Within r2SCAN, aluminium antimonide (P4/mmm, tetragonal) is found to have a volume of 25.5 Å^3/atom. When AlSb (F-43m) is measured, the volume is 28.86 Å³/atom (diffraction).
Within PET-MAD-S 1.6 (machine-learned potential), tetragonal Ruddlesden-Popper Sr3Hf2O7 (I4/mmm, tetragonal) (at a pressure of 7.5 GPa) is found to have a volume of 14.0 Å^3/atom.
Within MS2, Pt6GeSi2 (P31m) (at 6 GPa) is found to have a volume of 14.2 Å^3/atom.
Ru5Rh (P-3m1, trigonal) was studied in SevenNet-l3i5 (machine-learned potential), where its volume equals 14.0 Å^3/atom.
Within PBE, TiSi2O6 (C2, monoclinic) is found to have a volume of 15.4 Å^3/atom.
Within PBEsol, TaNb3As2P2 (Cm, monoclinic) is found to have a volume of 16.3 Å^3/atom.
cubic perovskite strontium tin oxide (at a pressure of 7.5 GPa) was studied in PBE, where its volume equals 13.3 Å^3/atom. In experiments on SrSnO3 (Pnma) at ambient pressure, the volume is 13.13 Å³/atom (diffraction).
Within PBEsol, BaCdSbF (P4/nmm) is found to have a volume of 25.1 Å^3/atom. As measured, BaCdSbF (P4/nmm) has a volume of 25.53 Å³/atom (200 K, diffraction).
Within r2SCAN, ordered Sn2.5Ge0.5C2 (Imm2, orthorhombic) is found to have a volume of 18.2 Å^3/atom.
Sr2HfTiO6 (Pmm2, orthorhombic) ([100] axis strained uniaxially by +1.5%) was studied in PBEsol, where its volume equals 13.0 Å^3/atom.
Within PBEsol, TiGeSi2N4O2 (P1, triclinic) is found to have a volume of 13.6 Å^3/atom.
Within PET-OMat-S (machine-learned potential), MnFe2Co (Cmmm, orthorhombic) (+1.5% (100) biaxial strain) is found to have a volume of 11.4 Å^3/atom.
Within PBEsol, InGa3Sb4 (I-42m) (I-42m order) is found to have a volume of 30.0 Å^3/atom.
Sc2SeTe2 (R-3m) was studied in PBE+D3(BJ), where its volume equals 25.9 Å^3/atom.
Within PBE, ilmenite-type zinc metagermanate is found to have a volume of 10.3 Å^3/atom.
NaBiSe2 (Fd-3m) was studied in PBE+D3, where its volume equals 26.9 Å^3/atom.